Crystal  Symmetry  System  Method  Remark  Result  experiment
CaGe38TcTe8Se32  P1  -  r²SCAN  the magnetic order is undecided  maximum atomic magnetic moment μ_max 0.71 μ_B; net magnetization 0.01 T; ferromagnetic stabilization energy relative to the lowest competing magnetic order 0.0 meV per magnetic atom  -
Al1 Pd6 Ta1  No. 123  -  r²SCAN  -  bulk modulus B0 202 GPa  -
tetragonal Ni12P5(321) surface  -  spin-restricted  r²SCAN  -  work function Φ 4.75 eV  -
Ba2 P2 S6  No. 14  -  HSE06  -  theoretical band gap 4.26 eV  band gap 4.3 eV (powder, 295 K, UV-vis diffuse reflectance)
Al4 Pt1 Ru3  No. 47  -  r²SCAN  -  bulk modulus B0 220 GPa  -
Mg1 O5 Si2  No. 15  -  r²SCAN  -  E_hull (compound itself excluded from the hull) 97 meV/atom  -
B2 F6 Te1  No. 5  -  r2SCAN+rVV10  -  volume 15.4 Å³/atom  -
N4 Nb1 Ti2  No. 65  -  PBEsol  -  E_f -1.31 eV per atom  -
Au1 Ca1(111) surface  No. 63  -  r²SCAN  -  work function Φ 3.05 eV  -
stishovite (SiO2)  P42/mnm  -  RPA on RPBE's orbitals, for r2SCAN's lowest face  -  surface energy γ (RPA) 1.37 J/m2  -
Al1 O3 Y1  No. 62  H_i  SCAN  in a cell of 20 atoms  E_bind (single H interstitial) -3.53 eV; volume change on inserting one H atom 3.8 Å³  -
In3 O2 Sr7  No. 65  -  r²SCAN  -  crystallographic density Dx 4.80 g cm⁻³; E_hull (compound itself excluded from the hull) 6 meV/atom; atomization energy per atom 3.43 eV per atom; Fermi-level density of states 0.32 per eV per atom  -
hcp Fe(0001) surface  -  -  r²SCAN  -  surface formation energy 2.32 J/m2  Fe (δ, Im-3m): mean surface energy 1.91 J/m² (at melting point, in argon, zero creep)
O4 Sb2 Zn1  No. 135  -  DD-r2SCANH with spin-orbit coupling  -  difference between the lowest direct and fundamental band gaps (E_dir − Eg) in DD-r2SCANH 0.03 eV  -
Be4 Se3 Te1  No. 156  -  HSE06 with spin-orbit coupling  -  minimum direct gap minus fundamental gap from HSE06 with spin-orbit coupling 0.51 eV; Eg(HSE06) − Eg(HSE06+SOC) 0.31 eV  -
C1 In1 S2 Zr2  No. 164  -  r²SCAN  -  E_f -1.22 eV per atom  -